Q: What does Stillinger-Weber (force field) give for ordered CdSe₀.₅Te₀.₅ in P-4m2?
A: The volume is 30.7 Å³ per atom.

Experiment gives Si0.5Ge0.5 (alloy, amorphous) an optical gap of 1.45 eV (film, hydrogenated a-Si,Ge:H, about 50 at.% Ge, glow discharge, Tauc plot).
Task: estimate the PBE result for zinc-blende Si₀.₅Ge₀.₅.
Answer: theoretical band gap 0.56 eV

Task: estimate the LDA result for ScNbO4 in P-4m2 (remark: doubtful).
Answer: electron effective mass 0.59 electron masses

Q: What does r2SCAN give for SrNi₂Bi₂O₈ in R-3?
A: The magnetic moment is 0.00 μB per atom.

Q: What does MS2 give for HfTaO4 in P4/mmm?
A: The theoretical band gap is 0.00 eV.

Experiment gives unstrained AgCuS (room-temperature orthorhombic (beta), Cmc21) a band gap of 0.9 eV (optical diffuse reflectance).
Task: estimate the HSEsol result for silver copper sulfide in Cmcm (+2.4% axial strain in the [100] direction).
Answer: theoretical band gap 1.36 eV

Task: estimate the PBE result for Fe₉Ga₂Ge in I4/mmm.
Answer: density of states within about 0.4 eV of the Fermi level 0.924 states/eV per atom, spin polarisation near the Fermi level -32.92 % and largest spin moment on one atom 2.452 μB

Task: estimate the PBE+D3(BJ) result for InSbSe₂Te in R3m.
Answer: volume 27.4 Å³ per atom

Task: estimate the r2SCAN result for Pb₃ZrTi₂O₉ in Pmm2 (-1% (001) biaxial strain).
Answer: volume 13.6 Å³ per atom

Q: What does PET-OMat-S (machine-learned potential) give for Mg3ZnO4 in C2/m (+1.5% biaxial strain in the (001) plane)?
A: The volume is 10.0 Å³ per atom.

Task: estimate the PET-OMat-S (machine-learned potential) result for GeCuTe₂ in P4/mmm.
Answer: bulk modulus 55 GPa

Task: estimate the PBE result for ordered In₀.₄Ga₀.₂Al₀.₄Sb in Imm2 (under +4.5% shear between [010] and [100]).
Answer: mean distance to the nearest neighbour 2.725 Å, shortest distance from In to its first shell of neighbours 2.833 Å and longest distance from In to its first shell of neighbours 2.864 Å

Q: What does PBE+D3(BJ) give for Bi₃Te₂Se in P-3m1?
A: The bulk modulus is 40 GPa.

Task: estimate the PBEsol result for NaLaTi2O6 in Amm2 (+2.4% biaxial strain in the (010) plane).
Answer: theoretical band gap 2.12 eV

Task: estimate the TPSS result for GaAlNAs in Cm (ordering with Cm symmetry, 58% of pairs unlike).
Answer: density of states within about 0.4 eV of the Fermi level 0.048 states/eV per atom

Q: What does PBE give for Pb₂BiNbO₆ in Amm2 (-3% (010) biaxial strain) (remark: doubtful)?
A: The electron effective mass is 0.55 electron masses.

Measurements on Fe (Im-3m) find a Young's modulus of 197 GPa (refined iron). Measurements on Fe (α, Im-3m) find a shear modulus of 82 GPa (293 K).
Task: estimate the PBE result for Fe in Fm-3m (remark: doubtful).
Answer: density of states within about 0.2 eV of the Fermi level 1.711 states/eV per atom, mean Fermi velocity 3.595 10⁵ m/s, shear modulus (Hill average) 177.3 GPa, Young's modulus (Hill average) 441.0 GPa, elastic constant C11 428.4 GPa and elastic constant C12 215.8 GPa

Measurements on Ca3GeO (Pm-3m) find a volume of 21.14 Å³/atom (diffraction).
Task: estimate the r²SCAN+rVV10 result for cubic antiperovskite Ca₃GeO.
Answer: volume 20.8 Å³ per atom

Q: What does SevenNet-0 (machine-learned potential) give for WCu in R-3m (-2.25% (0001) biaxial strain)?
A: The energy relative to the unstrained cell is 56.42 meV/atom and the mean in-plane stress, positive in tension is -29.21 GPa.

Q: What does PW91 give for AuGaSe₂ in P3m1?
A: The density of states within about 0.2 eV of the Fermi level is 0.283 states/eV per atom.

Task: estimate the PBE result for Li₈S₃O in Pm-3m (+2.25% (001) biaxial strain).
Answer: density 1.650 g/cm³, mean distance to the nearest neighbour 2.297 Å, shortest distance from S to its first shell of neighbours 2.443 Å, longest distance from S to its first shell of neighbours 2.453 Å and strain normal to the (001) plane -0.751 %

Task: estimate the PBEsol result for Ni3CuIn2 in P-6m2.
Answer: formation energy -0.03 eV per atom

Task: estimate the rVV10 result for ZrPdS₄ in P2/m.
Answer: lowest optical phonon at the zone centre (negative if imaginary) -83.43 cm⁻¹

Task: estimate the PBE result for GeHf₂O₆ in C2 (remark: without LO-TO splitting).
Answer: highest zone-center phonon 930 cm⁻¹

Q: What does PBEsol give for Mo₆SbSe₈ in R-3 (lattice parameters set to Mo₆SbS₈ values)?
A: The mean distance to the nearest neighbour is 2.461 Å and the mean distance from the Se site to its 4 nearest neighbours is 2.523 Å.

In experiments on unstrained MgCo6Ge6 (P6/mmm), a = 5.071, c = 7.745 Å (diffraction).
Q: What does r2SCAN give for MgCo₆Ge₆ in P6/mmm (+2.4% axial strain in the [11-20] direction)?
A: The lattice constant a is 5.025 Å, the lattice constant c is 7.582 Å, the density is 8.030 g/cm³, the mean distance to the nearest neighbour is 2.413 Å, the shortest distance from Mg to its first shell of neighbours is 2.557 Å and the longest distance from Mg to its first shell of neighbours is 3.199 Å.

Task: estimate the MACE-MPA-0 (machine-learned potential) result for Pb₂ZrRuO₆ in P4mm (pressure: 8 GPa).
Answer: enthalpy relative to the Fm-3m structure 40.52 meV/atom

Task: estimate the rVV10 result for TaWS₂Se₂ in P3m1.
Answer: volume 20.7 Å³ per atom

Q: What does TPSS give for HfBrCl in P4/nmm (remark: doubtful: it includes the strain energy of another functional's geometry)?
A: The formation energy is -0.61 eV per atom.

Q: What does PBEsol give for TaW₂MoP₄ in Cm?
A: The shortest distance from W to its first shell of neighbours is 2.438 Å and the longest distance from W to its first shell of neighbours is 2.474 Å.

Task: estimate the LAK result for InGaNAs in R3m.
Answer: density of states within about 0.2 eV of the Fermi level 0.068 states/eV per atom

Q: What does PBE give for TiSiC₂ in P3m1?
A: The hole mass (harmonic mean over directions) is 0.342 m_e.